According to r²SCAN, tetragonal CsO2 in I4/mmm (at 6 GPa) has a mean atomic volume of 20 Å^3/atom. Experiment gives CsO2 (I4/mmm) at ambient pressure a volume of 24.55 Å³/atom (diffraction).